First-principles data

Calculations on α-Si3N4 with r2SCAN yield an atomic volume of 10.4 Å3/atom. As measured, it has a volume of 10.49 Å³/atom (diffraction).
Calculations on CeAl4 intermetallic (I4/mmm) with r2SCAN yield a magnetization M of 0.20 μ_B/atom.
With vdW-DF3-opt2, we obtain for the rubidium sodium oxide RbNaO (R-3m) a theoretical difference between the minimum direct gap and the fundamental band gap of the freestanding monolayer of 0.07 eV, an IP of the freestanding monolayer of 2.03 eV, a vacuum level difference across the freestanding monolayer of 0.00 eV, a theoretical band gap increase from bulk to freestanding monolayer of -0.58 eV and an isolated-layer net areal moment density m/A of 0 μB per nm².
With an optimally tuned hybrid (PBE-based), we obtain for baddeleyite-type NbON (P2_1/c) a tuned percentage of short-range HF exchange of 11.7 % and a second central moment of the Wannier function used in the tuning procedure of 2.03 Å².
With r2SCAN, we obtain for Mn1 Ni2 O6 Te1 (R3) a volumetric mass density of 6.15 g cm⁻³ and an E_coh of 4.50 eV/atom.
With PBE, we obtain for CeEuPt2 intermetallic (Fm-3m) a theoretical E_g of 0.00 eV.
Calculations on YZrCo4Sn2 intermetallic (P4/mmm) with r2SCAN yield a magnetization M of 0.00 μ_B/atom.
Calculations on the iron nickel silicide Fe2NiSi (F-43m) with r2SCAN yield a maximum on-site magnetic moment of 2.90 μB, a saturation magnetic polarisation J_s of 1.42 T and a magnitude of the spin polarisation P at the Fermi energy of 20 %. As measured, Fe2NiSi (F-43m) has a saturation moment per atom of 1.025 μB (inverse Heusler, Hg2CuTi type, SQUID magnetometry).
Calculations on the copper iron fluoride CuFeF6 (R-3) (element: Li) with r²SCAN+U yield a theoretical electronic band gap with the voids filled by Li atoms of 1.35 eV.
With PBE, we obtain for FeVO4 (Cmcm) a formation energy of -1.86 eV/atom. Measurements on FeVO4 (P-1) find a formation enthalpy of -2.0072 eV/atom (298 K).
With r2SCAN, we obtain for the palladium antimonide PdSb2 (I4/mmm) an atomic volume of 24.5 Å3/atom. Experiment gives PdSb2 (Pa-3) a volume of 22.45 Å³/atom (diffraction).
With r2SCAN, we obtain for Fe2 O6 Sb1 (P2_1) a maximum on-site magnetic moment of 3.84 μB, a saturation magnetic polarisation J_s of 0.00 T and an energetic preference for ferromagnetism over the lowest-lying alternative ordering of -112 meV per magnetic atom.